DFT results

Within WC, BSiGeP (P-4, tetragonal) (remark: doubtful: it includes the strain energy of another functional's geometry) is found to have an enthalpy of formation of -0.1 eV atom⁻¹.
the LiMnF4 (0 1 0) surface (P21/c, monoclinic) (7.0 Å thick film) was studied in r2SCAN+rVV10, where its maximum atom-resolved spin moment equals 3.436 μ_B.
Within SevenNet-0+D3(BJ) (machine-learned potential), In2GaAl2P3Sb2 (C2, monoclinic) is found to have a volume per atom of 25 A^3/atom.
Within r2SCAN, the point defect Ga_Si in SnGe3Si2N8 (R-3m, rhombohedral) (1-in-4 replacement) is found to have a cell length a of 5.834 Å, a lattice parameter c of 14.38 Å, an average bond length at the dopant site (4 nearest neighbors) of 1.945 Å and a ΔV_atom/V_atom of 2.249 %.
The point defect Cl_As in chalcopyrite zinc germanium arsenide (1-in-16 replacement) was studied in LDA (remark: doubtful: it includes the strain energy of another functional's geometry), where its ΔE_sub equals 0.2 eV.
GeSiCSn (Pmc21, orthorhombic) was studied in TM, where its density of electronic states g(E) within roughly 0.4 eV on either side of the Fermi level equals 0.077 states/eV per atom.
Within LDA+U, the neutral point defect v_V in VAl4O7 (Cmcm, orthorhombic) (48-atom supercell) is found to have a total spin moment per cell of 7 μ_B and a maximum atom-resolved spin moment of 2.333 μ_B.
Ba4SeTe3 (Cmmm) was studied in DSH, where its calculated widest gap in the density of states around EF equals 2.955 eV and its calculated ε(lowest unoccupied) − ε(highest occupied) equals 2.955 eV.
chalcopyrite CdGeAs2 (I-42d) was studied in HSE06, where its calculated widest gap in the density of states around EF equals 0.476 eV and its calculated ε(lowest unoccupied) − ε(highest occupied) equals 0.476 eV. As measured, it has a band gap of 0.53 eV.
Within SevenNet-0 (machine-learned potential), Pb3CdSSe3 (Cm, monoclinic) is found to have an enthalpy of formation of -0.5 eV atom⁻¹.
Within r2SCAN+rVV10, the point defect O_S (site 1 of 2) in BaSr2S3 (Immm, orthorhombic) (1-in-15 replacement) is found to have a ΔE_sub of 0.0 eV.
the CrMoAs2 (0 1 0) surface (Pmc21, orthorhombic) (12.5 Å thick film) was studied in PBEsol+DMFT, where its largest long-lived d-shell local moment in the paramagnetic state equals 1.143 μ_B, its instantaneous d-shell moment (maximum over sites) equals 2.279 μ_B and its effective mass enhancement equals 1.646.
Ag7AuGa2Sb (Cm, monoclinic) was studied in MACE-MPA-0 (machine-learned potential), where its volume per atom equals 18 A^3/atom.
Within r2SCAN+rVV10, W substituting for V in CaV2O6 (C2/c) (1 in 8) is found to have a total spin moment per cell of 1 μ_B and a maximum atom-resolved spin moment of 0.684 μ_B.
A neutral Fe-on-Si antisite in ZrFe10Si2 (C2/m) (26-atom cell) was studied in r2SCAN, where its density of electronic states g(E) within roughly 0.4 eV on either side of the Fermi level equals 0.554 states/eV per atom, its spin polarization P close to the Fermi level equals -23.35 %, its total spin moment per cell equals 50 μ_B and its maximum atom-resolved spin moment equals 2.880 μ_B.
MnV2WO8 (Cmmm, orthorhombic) was studied in PBEsol, where its density of electronic states g(E) within roughly 0.4 eV on either side of the Fermi level equals 0.597 states/eV per atom, its spin polarization P close to the Fermi level equals 23.24 % and its maximum atom-resolved spin moment equals 3.071 μ_B.
Within optB88-vdW, the point defect Ge_N in LiBeN (P21/c, monoclinic) (1-in-16 replacement) is found to have a calculated ε(lowest unoccupied) − ε(highest occupied) of 0.290 eV.
Within HISS, the (110) surface of Ir3Rh5 (P4/mmm) (3.8 Å film) (remark: doubtful: it includes the strain energy of another functional's geometry) is found to have a surface energy per unit area of 3.0 J/m2.
Within r2SCAN, the Fe3PtNi2 (1 1 0) surface (P4/mmm, tetragonal) (7.3 Å thick film) is found to have a density of electronic states g(E) within roughly 0.2 eV on either side of the Fermi level of 0.823 states/eV per atom and a maximum atom-resolved spin moment of 3.319 μ_B.
the Hf4InGaN2 (11-20) surface (P-6m2, hexagonal) (4.8 Å thick film) was studied in r2SCAN, where its density of electronic states g(E) within roughly 0.2 eV on either side of the Fermi level equals 0.581 states/eV per atom.
The neutral point defect V_S (site 1 of 4) in WSSe (Pm, monoclinic) (24-atom supercell) was studied in r2SCAN+D3(BJ), where its average outward movement of the atoms coordinating the defect site equals -0.043 Å and its displacement d_max of the most displaced host atom equals 0.052 Å.
the beta-NaFeO2-type zinc germanium nitride (0 1 0) surface (16.0 Å thick film) was studied in vdW-DF-cx, where its ionization energy equals 5.9 eV.
Within PET-MAD-S 1.6 (machine-learned potential), the point defect Ti_Sc in Sc4AlN5 (I4/m, tetragonal) (1-in-12 replacement) is found to have a ΔE_sub of 0.4 eV.
Within PBEsol, GaAl3BAs5 (R3m, rhombohedral) (remark: without LO-TO splitting) is found to have a top zone-centre optical mode of 632 1/cm.